r²SCAN+SOC run on Pd2InO4 (space group I41/a), neutral H interstitial, 28-atom cell, from the pure elements (remark: doubtful: it includes the strain energy of another functional's geometry) finished: formation enthalpy = -0.8 eV
r²SCAN+SOC run on Lu2Si2O7 (space group C2/m, monoclinic), Sc_Lu center, dopant: Sc, 16.7% finished: calculated widest band gap in the vicinity of the Fermi level = 5.267 eV, calculated energy of the lowest unoccupied state relative to the highest occupied state = 5.267 eV; vs measured: undoped Lu2Si2O7 (C2/m): optical gap 7.15 eV (10 K, exciton peak in synchrotron VUV luminescence excitation)
r2SCAN run on SrPdAuSn2(100) surface (space group P4/nmm, tetragonal), thickness t = 9.3 Å finished: mean density of states in a window of roughly ±0.2 eV centred on E_F = 0.529 states/eV per atom
HSE03 run on LaFe2AlO6(100) surface (space group Imm2, orthorhombic), thickness t = 8.4 Å finished: calculated band-gap energy = 1.9 eV
r²SCAN-L run on ordered Al1.5Ga0.5S2Se (space group Cm, monoclinic) finished: energy of mixing ΔE_mix (reference states: Ga2S2Se and Al2S2Se, both in space group I41md) = 1.102 meV/atom
r2SCAN run on TiTaCo4Pt2 (space group Pmm2, orthorhombic), Pt_Ta^0 center, 32 atoms/cell (remark: doubtful) finished: average outward breathing displacement of the defect's nearest neighbours = 0.013 Å, maximum host-atom displacement = 0.052 Å
PBEsol run on Rb2TlInI4 (space group P2/m, monoclinic), Se_I center (next to 2 In, 3 Rb and 1 Tl), 1/16 substitution finished: net magnetic moment of the simulation cell (spin only) = 1 Bohr magnetons, maximum site-projected spin moment = 0.205 Bohr magnetons
r2SCAN run on RuCoGaSi (space group F-43m, cubic), Ru_Co^0 center, supercell size: 32 atoms, reference: pure elements finished: formation enthalpy = -1.0 eV
PBEsol run on Pb2CoTeO6 (space group C2/m, monoclinic), Ga_Co center, 1/4 substitution finished: net magnetic moment of the simulation cell (spin only) = 8.075 Bohr magnetons, maximum site-projected spin moment = 2.374 Bohr magnetons
r²SCAN+SOC run on Al2SiTe (space group I-42d, tetragonal) (remark: doubtful: it includes the strain energy of another functional's geometry) finished: formation energy per atom = -0.2 eV/atom
r²SCAN+SOC run on Ta4V4GaGe3 (space group P2/m) finished: mean density of states in a window of roughly ±0.4 eV centred on E_F = 0.650 states/eV per atom, energy of mixing ΔE_mix (reference states: TaVGa and TaVGe, both in space group Imma) = -10.1 meV/atom
r2SCAN run on TiVWSi6 (space group P2), neutral W vacancy, 36-atom cell, from the pure elements finished: formation enthalpy = 3.2 eV